According to vdW-DF3-opt2, MgSc2Rh [P4/mmm] has a bulk modulus of 69 GPa.

According to PET-OMat-S (machine-learned potential), tetragonal LuCoC2 (lutetium cobalt carbide) [No. 129] has a bulk modulus of 185 GPa.

At the HSE level, tetragonal Ir-Pt compound IrPt [No. 141] shows a bulk modulus of 339 GPa. In experiments on Ir0.5Pt0.5 (fcc solid solution, Fm-3m), the bulk modulus is 321 GPa (300 K, synchrotron XRD in diamond anvil cell).

At the rigid-ion Morse (force field) level, tetragonal BaSrO2 (barium strontium oxide) [No. 123] shows a bulk modulus of 64 GPa.

At the SevenNet-0 (machine-learned potential) level, orthorhombic Ni4SiGe [No. 31] shows a bulk modulus of 156 GPa.

At the PET-OMAD-S (machine-learned potential) level, cubic Y-Sc-In compound Y3ScIn4 [No. 229] shows a bulk modulus of 62 GPa.

At the SevenNet-l3i5 (machine-learned potential) level, rhombohedral Ba2MnGa2O6 (barium manganese gallium oxide) [No. 166] shows a bulk modulus of 71 GPa.

At the GGA-PBEsol level, trigonal In2Al4As5Bi [No. 156] shows a bulk modulus of 60 GPa.

At the MEAM (force field) level, CoPt7 [Fm-3m] shows a bulk modulus of 269 GPa.

According to GGA-PBEsol, trigonal InAl3PAs3 [No. 156] has a bulk modulus of 70 GPa.

According to MACE-MPA-0 (machine-learned potential), cubic Ir-In compound Ir7In [No. 225] (cell parameters taken from Pt7In) has a bulk modulus of 205 GPa.

According to SevenNet-0 (machine-learned potential), Sc6Sn2S [P-3m1] has a bulk modulus of 77 GPa.

At the SevenNet-0 (machine-learned potential) level, rhombohedral W-Ru-Al compound W2RuAl3 [No. 166] shows a bulk modulus of 194 GPa.

At the GGA-PBEsol level, tetragonal HfZrTi2V2Ru2 [No. 115] (cell parameters taken from HfZrTi2Mn2Ru2) shows a bulk modulus of 191 GPa.

According to r²SCAN, rhombohedral FrK2Ag3Sb2 (francium potassium silver antimonide) [No. 166] (cell parameters taken from FrRb2Ag3Sb2) has a bulk modulus of 15 GPa.

At the GGA-PBEsol level, ZrTiCoSi2 [I-4m2] shows a bulk modulus of 157 GPa.